DFT results

In experiments on F2Pb (Fm-3m), the volume is 17.38 Å³/atom (diffraction). At the vdW-DF level, β-F₂Pb shows a mean atomic volume of 18.7 Å^3/atom. According to SevenNet-0 (machine-learned potential), Hf₂NbO₈Zr in Pmm2, No. 25 has a mean atomic volume of 11.3 Å^3/atom. According to optB88-vdW, Nb₂SSe₂Te in P3m1, No. 156 has a mean atomic volume of 23.5 Å^3/atom. According to PBE+D3(BJ), MoSe₂Te₂W in P6̄m2, No. 187 has a mean atomic volume of 21.8 Å^3/atom. According to PBE, CNNb₂ in Imma, No. 74 has a mean atomic volume of 11.1 Å^3/atom. According to LDA, ordered Sn₀.₅Ge₀.₅S in P4/nmm, No. 129 has a mean atomic volume of 22.0 Å^3/atom. According to PBE+D3(BJ), ReSSe in P3̄m1, No. 164 has a mean atomic volume of 17.8 Å^3/atom. At the PET-OMat-S (machine-learned potential) level, AlGa₆InN₈ in Pm, No. 6 shows a mean atomic volume of 12.1 Å^3/atom. At the PBE+D3(BJ) level, Bi₂CaO₆Sn in R3̄, No. 148 (+0.75% biaxial strain parallel to (0001)) shows a mean atomic volume of 15.5 Å^3/atom. According to PBE, rock salt SrTe (uniaxial [001] strain of +1.2%) has a mean atomic volume of 38.3 Å^3/atom. According to SevenNet-l3i5 (machine-learned potential), Fe3IrPtNi in P4mm (remark: not the ground state) has a mean atomic volume of 13.3 Å^3/atom. At the r2SCAN level, NiSn₂Zn in P3̄m1, No. 164 (at p = 7.5 GPa) shows a mean atomic volume of 17.7 Å^3/atom. According to PBE, Y9Sc2InN12 in C2/m (+3% uniaxial strain along [001]) has a mean atomic volume of 14.3 Å^3/atom. According to PBE, ordered Mg₀.₂Zn₀.₈O in R3m, No. 160 (+3% biaxial strain parallel to (0001)) has a mean atomic volume of 12.8 Å^3/atom. According to MACE-MPA-0 (machine-learned potential), ordered Sn₀.₁₂₅Si₀.₈₇₅ in R3, No. 146 has a mean atomic volume of 19.9 Å^3/atom. According to r2SCAN, HfMgO₆SnZn in R3, No. 146 (uniaxial [0001] strain of +2.4%) has a mean atomic volume of 11.4 Å^3/atom. According to EAM (force field), Ag₂CoCu in R3m, No. 160 (uniaxial [0001] strain of -3%) has a mean atomic volume of 14.4 Å^3/atom. According to r2SCAN, AlHf in P4/mmm, No. 123 has a mean atomic volume of 18.5 Å^3/atom. At the PET-OMAD-S (machine-learned potential) level, CoCuTe₄ in P2₁/c, No. 14 (+3% biaxial strain parallel to (001)) shows a mean atomic volume of 22.5 Å^3/atom. According to Stillinger-Weber (force field), HgSTeZn in P3m1, No. 156 has a mean atomic volume of 26.0 Å^3/atom. At the PET-OMAD-S (machine-learned potential) level, CN₄Nb₃V₂ in Immm, No. 71 shows a mean atomic volume of 9.8 Å^3/atom. At the PBEsol level, AgAl in R3̄m, No. 166 shows a mean atomic volume of 16.2 Å^3/atom. At the r2SCAN level, Ba₂LaO₆Ta in R3̄, No. 148 shows a mean atomic volume of 16.2 Å^3/atom. At the PBEsol level, GeInO₇ScSi in P1, No. 1 shows a mean atomic volume of 12.2 Å^3/atom. At the PBE level, MoMnB8 in P2/m shows a mean atomic volume of 7.9 Å^3/atom. Experimentally, GaN (P63mc) has a volume of 11.52 Å³/atom (diffraction). According to PET-MAD-S 1.6+D3(BJ) (machine-learned potential), rock salt GaN has a mean atomic volume of 9.3 Å^3/atom. According to PBEsol, Ba2AlTaO6 in P4/mmm has a mean atomic volume of 12.7 Å^3/atom. According to rigid-ion Morse (force field), O₆Si₂Sn in C2, No. 5 (-1.6% biaxial strain parallel to (001)) has a mean atomic volume of 14.4 Å^3/atom. At the SevenNet-0 (machine-learned potential) level, ordered Sc₀.₆In₀.₄N in I4/mmm, No. 139 (uniaxial [001] strain of +1.5%) shows a mean atomic volume of 12.2 Å^3/atom. Measurements on unstrained Mg3Sb2 (P-3m1) find a volume of 26.18 Å³/atom (diffraction). According to MS2, Mg3Sb2 in P-3m1 (+1% biaxial strain in the (11-20) plane) has a mean atomic volume of 26.2 Å^3/atom. According to PBE, AlN₃Sc₂ in I4/mmm, No. 139 (-1.2% biaxial strain parallel to (110)) has a mean atomic volume of 10.5 Å^3/atom. According to PBE, ordered Sn₀.₂₅Si₀.₇₅ in R3̄m, No. 166 has a mean atomic volume of 24.0 Å^3/atom.